α-Ta2C (P-3m1), -1.5% biaxial strain in the (0001) plane | revPBE | energy relative to the unstrained cell 11.15 meV/atom | mean in-plane stress, positive in tension -8.611 GPa
trigonal HfTe$_{2}$ (P-3m1, No. 164) | PBE+D3(BJ) (remark: without LO-TO splitting) | highest zone-center phonon 185 cm⁻¹
monoclinic Sc$_{2}$InAlN$_{4}$ (C2/m, No. 12), +2.25% shear deformation between [010] and [100] | PBE | energy relative to the unstrained cell 1.405 meV/atom | shear stress 1.798 GPa
In3GaN4 (Pm), -1% biaxial strain in the (010) plane | PBEsol | energy relative to the unstrained cell 2.382 meV/atom | mean in-plane stress, positive in tension -2.533 GPa
tetragonal ordered Hf$_{0.25}$Zr$_{0.75}$S$_{2}$ (P-42m, No. 111), P = 1.5 GPa | PBE | volume 20 Å³ per atom
ScInO3 (R3c) | HSE03 | calculated band gap 4.0 eV
CsRbGe2I6 (P4/mmm) | PET-OMat-S+D3(BJ) (machine-learned potential) (remark: without LO-TO splitting) | highest zone-center phonon 126 cm⁻¹
NiAs-type MnSe (P63/mmc), -2% biaxial strain in the (0001) plane | PBE0 (remark: doubtful: the step to a band edge, which was taken from another method's bands, may not hold here) | calculated smallest direct gap 3.168 eV; vs observed: MnSe (F-43m): band gap 3.4 eV (film)
TlMnF3 (Pm-3m), +2.25% uniaxial strain along [001], other dimensions held | TPSS (remark: doubtful) | hole mass (harmonic mean over directions) 3.156 m_e
monoclinic ordered Sn$_{0.5}$Si$_{0.5}$O$_{2}$ (P2, No. 3), [010] axis strained uniaxially by -3% | rigid-ion Morse (force field) | volume 14 Å³ per atom
monoclinic Cs$_{2}$Mn$_{3}$O$_{4}$ (C2/c, No. 15) | r2SCAN | magnetic moment 0.0 μB per atom
orthorhombic Er$_{4}$Ni$_{2}$B$_{5}$ (Pmm2, No. 25) | PBE | formation energy -0.2 eV per atom
rhombohedral Pb$_{2}$ZrTiO$_{6}$ (R3m, No. 160) | AM05 (remark: doubtful: it includes the strain energy of another functional's geometry) | energy relative to the P4/mmm structure -21.52 meV/atom
trigonal SnGeSi$_{2}$O$_{8}$ (P321, No. 150), P321 ordered phase, 100% dissimilar pairs | MACE-MPA-0 (machine-learned potential) | formation energy -2.3 eV per atom
tetragonal HfO$_{2}$ (P4$_{2}$/nmc, No. 137), [001] axis strained uniaxially by +1.5% | PET-OMAD-S (machine-learned potential) | energy relative to the unstrained cell 2.104 meV/atom | uniaxial stress, positive in tension 3.966 GPa
rhombohedral YSc$_{2}$Al$_{2}$N$_{5}$ (R-3m, No. 166) | PBEsol | volume 11 Å³ per atom